First-principles data

Compound; Space group; System; Theory; Result; lab value
rhombohedral silicon monophosphide; R3m; two-dimensional structure, 2 layers thick; HSE06+D3; "mean nearest-neighbour distance 2.253 angstrom; vertical distance between the top and bottom atoms 12.19 angstrom; mean interlayer distance 7.828 angstrom"; -
Cs2RbGaF6; Fm-3m; neutral Rb-on-Cs antisite, 40-atom cell, from the pure elements; SevenNet-0 (machine-learned potential); energy of formation 0.13 eV; -
NbCu2Zn3; P4/mmm; Sn substituting for Zn (14-fold site), 1 in 12; HSE06; DOS within ~0.4 eV of EF 0.281 states/eV per atom; -
tetragonal cuprous tetrachloroaluminate; I-4; Zn incorporated on the Cu sublattice, 20% Zn-doped; PBEsol+D3; calculated HOMO-LUMO gap 0.453 eV; -
ferroelectric lithium metaniobate; -; -; r2SCAN+rVV10; "calculated widest DOS gap near the Fermi level EF 4.009 eV; calculated HOMO-LUMO gap 4.009 eV"; optical gap = 3.72 eV (single crystal, nominally pure, congruent composition (Li-deficient), optical transmission edge)
PtPd5; P-6m2; (11-20) surface, 4.1 Å film; PBEsol; calculated VBM–CBM gap 0.00 eV; -
YIn6; -; (100)-oriented slab, ≈10 Å thick, In → Ga substitution at the outermost In sites; PBEsol; DOS within ~0.2 eV of EF 0.502 states/eV per atom; -
cubic copper(I) tetracyanoborate; P-43m; -; HSE06; "cell length a 5.441 angstrom; mass density 1.839 g/cc; mean nearest-neighbour distance 1.277 angstrom; mean interatomic distance between copper and its 4 nearest neighbouring atoms 1.977 angstrom"; a = 5.431 Å (X-ray diffraction), density = 1.849 g/cm³ (from X-ray cell)